DFT results

When Ga2TeSe (space group P-6m2) (at 2 GPa) is calculated with LDA (remark: without LO-TO splitting), the highest zone-center phonon is 310 cm⁻¹.

We ran PBEsol on orthorhombic MgSiAs2 (space group Pna21, #33) (remark: without LO-TO splitting) and found that its highest zone-center phonon is 401 cm⁻¹.

When cubic PtPdSi (space group F-43m, #216) (+1.5% uniaxial strain along [001]) is calculated with PBE (remark: without LO-TO splitting), the highest zone-center phonon is 319 cm⁻¹.

We ran MACE-MPA-0+D3(BJ) (machine-learned potential) on cubic Ag2O (space group Pn-3m) (-0.8% biaxial strain in the (001) plane) (remark: without LO-TO splitting) and found that its highest zone-center phonon is 524 cm⁻¹. In experiments on unstrained Ag2O (Pn-3m), the highest zone-centre phonon is 540 cm⁻¹ (powder, 300 K, far-infrared absorption).

We ran LDA on fluorite ZrO2 (at 8 GPa) (remark: without LO-TO splitting) and found that its highest zone-center phonon is 613 cm⁻¹. In the lab, ZrO2 (monoclinic, P21/c) at ambient pressure shows a highest zone-centre phonon of 757 cm⁻¹ (highest Raman-active mode, Raman spectroscopy).

When B2 NiAl (space group Pm-3m, #221) (+2% uniaxial strain along [111]) is calculated with PET-OMAD-S (machine-learned potential) (remark: without LO-TO splitting), the highest zone-center phonon is 301 cm⁻¹.

When CuAu-ordered Ga2SbAs (space group P-4m2) (+2.25% shear strain between [110] and [001]) is calculated with PET-MAD-S 1.6 (machine-learned potential) (remark: without LO-TO splitting), the highest zone-center phonon is 247 cm⁻¹.

When Ge7Se6Te (space group C2/m) is calculated with LDA (remark: without LO-TO splitting), the highest zone-center phonon is 183 cm⁻¹.

When Sb2S3 (space group R-3m) (-2.4% biaxial strain in the (0001) plane) is calculated with PBE+D3(BJ) (remark: without LO-TO splitting), the highest zone-center phonon is 306 cm⁻¹.

We ran PBEsol on PbSiS4 (space group I-4) (remark: without LO-TO splitting) and found that its highest zone-center phonon is 527 cm⁻¹.

We ran PBE+D3(BJ) on trigonal ordered MoSe1.5Te0.5 (space group P3m1, #156) (-3% biaxial strain in the (0001) plane, other dimensions held) (remark: without LO-TO splitting) and found that its highest zone-center phonon is 352 cm⁻¹.

We ran PET-OMat-S (machine-learned potential) on monoclinic K2GeBr6 (space group P21/c, #14) (remark: without LO-TO splitting) and found that its highest zone-center phonon is 214 cm⁻¹.

When cubic Ba2AgSb (space group Fm-3m, #225) (+1.12% shear strain between [110] and [001]) is calculated with PBE (remark: without LO-TO splitting), the highest zone-center phonon is 89 cm⁻¹.

When rhombohedral In3Al2As4Bi (space group R3m, #160) is calculated with MACE-MPA-0 (machine-learned potential) (remark: without LO-TO splitting), the highest zone-center phonon is 330 cm⁻¹.

We ran PBE+D3 on AlN (+1.6% biaxial strain in the (11-20) plane) (remark: without LO-TO splitting) and found that its highest zone-center phonon is 703 cm⁻¹. In the lab, AlN (F-43m) shows a highest zone-centre phonon of 646 cm⁻¹ (film, infrared spectroscopic ellipsometry).

When hawleyite (CdS) (+2% uniaxial strain along [111]) is calculated with AM05 (remark: without LO-TO splitting), the highest zone-center phonon is 233 cm⁻¹. As measured, CdS (F-43m) has a highest zone-centre phonon of 246 cm⁻¹ (film, 4.1 nm, 100 K, in situ resonant Raman).

We ran r2SCAN+rVV10 on tetragonal ordered Ge0.5Sn0.5O (space group P4mm, #99) (remark: without LO-TO splitting) and found that its highest zone-center phonon is 499 cm⁻¹.

We ran r²SCAN on tetragonal Zn3S2Te (space group I-4m2, #119) (-4.5% biaxial strain in the (001) plane, other dimensions held) (remark: without LO-TO splitting) and found that its highest zone-center phonon is 346 cm⁻¹.

We ran SevenNet-l3i5 (machine-learned potential) on monoclinic Sc2RuFeO6 (space group C2/m, #12) (remark: without LO-TO splitting) and found that its highest zone-center phonon is 712 cm⁻¹.

We ran MEAM (force field) on TiN (at 3 GPa) (remark: without LO-TO splitting) and found that its highest zone-center phonon is 479 cm⁻¹.

When hexagonal YGa2 (space group P6/mmm, #191) (-3% uniaxial strain along [0001]) is calculated with r²SCAN (remark: without LO-TO splitting), the highest zone-center phonon is 276 cm⁻¹.

When nickeline (NiAs) (at 10 GPa) is calculated with PET-OMat-S (machine-learned potential) (remark: without LO-TO splitting), the highest zone-center phonon is 318 cm⁻¹.

We ran GFN1-xTB (tight binding) on 3C-SiC (space group F-43m, #216) (-3% uniaxial strain along [110]) (remark: without LO-TO splitting) and found that its highest zone-center phonon is 715 cm⁻¹. In the lab, unstrained SiC (3C (zinc blende), F-43m) shows a highest zone-centre phonon of 797.5 cm⁻¹ (292 K, FTIR reflectance).

We ran PBEsol on tetragonal CaPd2As2 (space group I4/mmm, #139) (+3% biaxial strain in the (001) plane) (remark: without LO-TO splitting) and found that its highest zone-center phonon is 235 cm⁻¹.